With DFT (PBE), we obtain for Fe5NiTe6 (P-3m1) a net magnetic moment μ of 0.81 Bohr magnetons per atom. Calculations on ZrGeO4 (Cmmm) (+1% uniaxial strain along [100]) with rigid-ion Morse (force field) yield a cell volume per atom of 11.1 Å^3/atom. Experiment gives unstrained ZrGeO4 (I41/a) a volume of 10.41 Å³/atom (diffraction). Calculations on Sn4ZnSe5 (I4/mmm) with r2SCAN meta-GGA (remark: doubtful) yield an electronic density of states near the Fermi level (within about 0.2 eV) of 0.052 states/eV per atom. With DFT (PBE), we obtain for cubic double perovskite Sr2CdWO6 (Fm-3m) (at 2 GPa) a cell volume per atom of 14.1 Å^3/atom. Calculations on cubic perovskite KMgF3 (Pm-3m) with DFT (PBE) yield a static dielectric constant of 6.9. When it is measured, the static permittivity is 5.39 (single crystal, infrared reflectivity at room temperature). With r2SCAN meta-GGA, we obtain for a two-dimensional crystal of HfZrSe4 an ionization energy of 5.98 eV. Calculations on In4GaAl2P7 (R3m) (ε = +3% along [11-20], all other strain components zero) with SevenNet-0+D3(BJ) (machine-learned potential) yield a strain-induced change in total energy of 7.052 meV atom⁻¹ and a stress along the uniaxial loading direction (positive for tension) of 3.223 GPa. Calculations on Mg3CdS4 (P-6m2) with HSE06@PBE yield a calculated direct gap Eg,dir of 2.974 eV. With MACE-MPA-0 (machine-learned potential), we obtain for ScPtSn2 (P4/mmm) an enthalpy of formation of -0.57 eV per atom. With HSE06@PBE, we obtain for NaNbO3 (R3m) a calculated direct gap Eg,dir of 5.316 eV. In the lab, NaNbO3 (Pbcm) shows a smallest direct gap of 4.45 eV (295 K, spectroscopic ellipsometry). With PET-OMAD-S (machine-learned potential), we obtain for titanium monosilicide (Cmmm) (biaxially strained by +3% in the (001) plane) a strain-induced change in total energy of 16.13 meV atom⁻¹ and an average in-plane normal stress (+ tensile, − compressive) of 5.649 GPa. Calculations on Ge4TeSe3 (R3m) with DFT-LDA (remark: without LO-TO splitting) yield a maximum zone-center phonon frequency (no LO-TO splitting) of 153 1/cm. With DFT (PBEsol), we obtain for YSc2InN4 (I-4m2) (biaxially strained by +0.75% in the (001) plane) a cell parameter a of 4.663 angstrom, a cell length c of 9.196 angstrom, a ρ of 5.808 g/cm3, a mean distance to the closest neighbouring atom of 2.239 angstrom, a minimum distance from N to its nearest neighbors of 2.195 angstrom and a longest N–neighbour distance in the first coordination sphere of 2.403 angstrom. Calculations on Sn2HfRuO6 (P4/mmm) with RPBE yield an enthalpy of formation of -1.46 eV per atom. Calculations on HfVO4 (P-4m2) (at the lattice parameters of HfSnO4) with r2SCAN meta-GGA yield a maximum atom-resolved spin moment of 1.126 μ_B. With DFT (PBEsol), we obtain for CuAgCl2 (P-4m2) (under an applied pressure of 3 GPa) a volumetric strain of -6.611 %. Calculations on B2 AuZn with r2SCAN meta-GGA yield a cell volume per atom of 15.6 Å^3/atom. In the lab, it shows a volume of 15.58 Å³/atom (diffraction). With HSE06 hybrid DFT, we obtain for BaPbPI (Pmm2) (under an applied pressure of 0.5 GPa) a calculated electronic band gap of 0.47 eV. Calculations on a two-dimensional crystal of Sc2PCl2I (in-plane εxx = εyy = +1.5%) with DFT (PBEsol) yield a calculated direct gap Eg,dir of 1.148 eV. Calculations on a two-dimensional crystal of platinum dioxide (in-plane εxx = εyy = -0.8%) with HSE06@PBE yield a calculated electronic band gap of 3.37 eV. With PET-MAD-S 1.6 (machine-learned potential), we obtain for PbBiO2Cl (Cmcm) (remark: without LO-TO splitting) a maximum zone-center phonon frequency (no LO-TO splitting) of 519 1/cm. Calculations on NiP2 (Pnnm) with AM05 yield an electronic density of states near the Fermi level (within about 0.2 eV) of 0.259 states/eV per atom. Calculations on a two-dimensional crystal of gallium telluride (in-plane εxx = εyy = +1.5%) with DFT (PBEsol) yield an ionization energy of 5.30 eV. With DFT (PBEsol), we obtain for wurtzite gallium phosphide (P63mc) a cell volume per atom of 20.1 Å^3/atom. Measurements on GaP (F-43m) find a volume of 20.24 Å³/atom (diffraction).